DFT results

| Crystal | Symmetry | Method | Remark | Result | experiment |
|---|---|---|---|---|---|
| (011)-oriented Cu1 K1 Pt1 S3 surface | Cmcm, orthorhombic | r2SCAN | - | E_vac − E_F 5.1 eV | - |
| (101̄)-oriented H4 Mg1 O8 V2 surface | C2, monoclinic | r2SCAN+rVV10 | - | surface formation energy 0.5 J/m2 | - |
| Cu1 N4 Sc1 Ti2 | P3̄m1, trigonal | r2SCAN | - | bulk modulus B 221 GPa | - |
| (100)-oriented Cr1 O5 Ti2 surface | P1̄, triclinic | r2SCAN+U | - | anion-site hydrogen adsorption energy ΔE_ads 0.06 eV | - |
| Ga1 Ru4 Sc4 | I4mm, tetragonal | r2SCAN | - | shear modulus G 67 GPa; Young's modulus (Y) 175 GPa | - |
| 1T-tantalum diselenide | - | r2SCAN+D4 | - | cell volume per atom 22 Å³/atom | TaSe2 (P63/mmc): volume 21.58 Å³/atom (diffraction) |
| Ga1 Ni7 | Fm3̄m, cubic | r2SCAN | - | density ρ 9.23 g/cm3; ΔE vs. competing phases 17 meV/atom; cohesive energy 4.55 eV/atom; N(E_F) 1.05 per eV per atom | - |
| Ga2S3 | P63cm | r2SCAN | - | formation enthalpy -0.8 eV/atom | Ga2S3 (Cc): formation enthalpy -516.3 kJ/mol (298 K) |
| Cs1 O5 Sc3 | P6̄m2, hexagonal | r2SCAN+rVV10 | - | shear modulus G 56 GPa; Young's modulus (Y) 148 GPa | - |
| Be11 Ga2 Pd13 | P4/mmm, tetragonal | r2SCAN | - | magnetic moment 0.0 μB/atom | - |
| Li1 N16 Si8 Ti1 W3 | R3m, rhombohedral | r2SCAN | with most of the surface rearranged | weighted surface energy of the Wulff shape 0.66 J/m2; area fraction of the dominant facet family in the Wulff shape 84 %; flatness of the equilibrium crystal shape 9.37; elongation of the equilibrium morphology 1; Wadell sphericity of the Wulff polyhedron 0.45 | - |
| SrB2O4 | Pbcn | PBEsol | - | shear modulus G 37 GPa; Young's modulus (Y) 96 GPa | - |
| Cs3MgCl5 | I4/mcm | r2SCAN+rVV10 | - | formation enthalpy -2.3 eV/atom | - |
| Bi31RuO48 | R3 | r2SCAN | - | density ρ 8.60 g/cm3; ΔE vs. competing phases 52 meV/atom; cohesive energy 3.89 eV/atom | - |
| (011)-oriented Cl32 Cs15 I16 Na1 Pd8 surface | Imm2, orthorhombic | r2SCAN | - | surface formation energy 0.1 J/m2 | - |
| InGa2AlO6 | C2/c | r2SCAN+rVV10 | - | electron density-of-states effective mass 0.29 m₀; DOS effective mass m_d* for holes 5.78 m₀; smallest vertical gap to the next band up among states near the conduction band edge 3.37 eV; smallest principal value of the conduction-band effective mass tensor 0.28 m₀; heaviest principal electron mass 0.31 m₀; energy separation between the CBM and the opposite-spin conduction band edge 0.00 eV | - |
| (131̄)-oriented Al1 Ba1 Mg2 Sb3 surface | C2/m, monoclinic | r2SCAN+rVV10 | - | ionization energy 4.1 eV | - |
| Co2 Ga4 O9 | C2/m, monoclinic | r2SCAN+U | - | bulk modulus B 191 GPa | - |
| Cs1 S2 Sc1 Se1 Zn1 | Cmc2₁, orthorhombic | HSE06 | - | cell volume per atom 26 Å³/atom | - |
| Hf1 O16 Sn8 Ti3 | C222, orthorhombic | r2SCAN | - | shear modulus G 18 GPa; Young's modulus (Y) 51 GPa | - |
| F2 Hf1 O4 Y2 | P3̄m1, trigonal | r2SCAN+rVV10 | - | shear modulus G 81 GPa; Young's modulus (Y) 210 GPa | - |
| As1 Mg9 N3 Sb2 | P3̄m1, trigonal | a search for surface states (r2SCAN+rVV10) | may differ on a face or cut of like energy | calculated energy depth to which empty surface states extend into the bandgap 0.28 eV; calculated band gap narrowing due to occupied surface states 0.00 eV; calculated energy range of the band gap covered by surface states 0.28 eV | - |
| orthorhombic yttrium tungstate | - | r2SCAN | - | density ρ 4.27 g/cm3; ΔE vs. competing phases 17 meV/atom; cohesive energy 6.74 eV/atom | density 4.4 g/cm³ |
| (120)-oriented wurtzite-derived Zn₃MoN₄ surface | - | r2SCAN | - | surface formation energy 1.1 J/m2 | - |
| O17 Ti9 | Cmcm, orthorhombic | r2SCAN | - | calculated band gap 0.0 eV | - |
| Al2 Ba1 C2 | P3̄m1, trigonal | HSE06 | - | calculated band gap 0.3 eV | - |
| Al4 B4 Ba1 O14 Pb1 | P1̄, triclinic | HSE06 | - | calculated band gap 5.3 eV | - |
| (110)-oriented Al3 Au1 La1 surface | I4mm, tetragonal | r2SCAN | - | E_vac − E_F 3.8 eV | - |
| Cs2 Sr4 Te5 | P3̄m1, trigonal | r2SCAN+rVV10 | - | magnetic moment 0.0 μB/atom | - |
| Be1 Ca16 La7 O48 Sb8 | P1, triclinic | r2SCANh | - | formation enthalpy -2.8 eV/atom | - |
| (010)-oriented Li4 N3 Ta1 surface | Ibca, orthorhombic | r2SCAN | - | ionization energy 3.0 eV | - |
| Al5 As3 S3 | I2₁2₁2₁, orthorhombic | r2SCAN+rVV10 | - | shear modulus G 34 GPa; Young's modulus (Y) 85 GPa | - |